- platinum cobalt silicide (PtCo3Si4) [P4mm]: PBE enthalpy of formation -0.42 eV atom⁻¹
- beryllium cadmium zinc sulfide (Be3Cd2Zn2S7) [R3m], fixed Be3Cd2Zn2Se7 cell: PBEsol effective mass of electrons 0.20 m0
- scandium bismuth gallium oxide (ScBi2GaO6) [R-3], -1% equibiaxial strain in (0001): PBEsol theoretical VBM–CBM gap 2.56 eV
- Na2BaMgPNO8 [P3], uniaxial ε_[11-20] = +3.6%, ε⊥ = 0: PET-OMAD-S (machine-learned potential) energy difference ΔE with respect to the unstrained lattice 6.642 meV atom⁻¹, uniaxial normal stress (compression negative) 4.789 GPa
- ordered BaZr0.5Ti0.5O3 [P4/mmm], -1.5% equibiaxial strain in (001): PET-OMAD-S+D3(BJ) (machine-learned potential) mean atomic volume 13.1 Å³/atom
- ScAl3O6 [R3]: MACE-MPA-0 (machine-learned potential) bulk modulus B 204 GPa
- intermetallic Li3Mg5 [P3m1]: PBE calculated density 1.355 g/cm3, average distance from each atom to its closest neighbor 3.088 Å, a 3.155 Å, c-axis length 20.23 Å, average Mg-site bond length (12 nearest neighbors) 3.147 Å
- ordered In0.4Sc0.6N [C2/m]: PBEsol enthalpy of formation -1.15 eV atom⁻¹
- zinc telluride (ZnTe), +0.5% equibiaxial strain in (001): r2SCAN+D3(BJ) mean atomic volume 27.9 Å³/atom [measured: unstrained ZnTe (F-43m): volume = 28.22 Å³/atom (diffraction)]
- ordered Si0.5Sn0.5 [R-3m]: PET-MAD-S 1.6 (machine-learned potential) bulk modulus B 57 GPa
- ordered Co2Si0.25Ge0.75 [Imm2]: PBEsol mean atomic volume 10.9 Å³/atom
- GaB4P5 [Cm], shear strain of +2.4% between the [001] and [010] directions: GFN1-xTB (tight binding) mh* (harmonic average over directions) 0.247 m0, energy difference ΔE with respect to the unstrained lattice 1.989 meV atom⁻¹, shear component of the stress tensor 1.917 GPa
- ordered NbGa0.75Al0.25 [Pmmm]: MACE-MPA-0 (machine-learned potential) (remark: without LO-TO splitting) highest optical phonon frequency at Γ 274 cm⁻¹
- V2TaMoSi4 [Pmm2]: AM05 (remark: doubtful: it includes the strain energy of another functional's geometry) enthalpy of formation -0.39 eV atom⁻¹
- cubic BP: PBE+D3(BJ) enthalpy of formation -0.51 eV atom⁻¹ [measured: formation enthalpy = -27.6 kcal/mol (cubic, 298 K)]
- ordered Hf0.75Zr0.25N [Cmmm]: r²SCAN electronic DOS in a window of about ±0.2 eV centered on the Fermi energy 0.314 states/eV per atom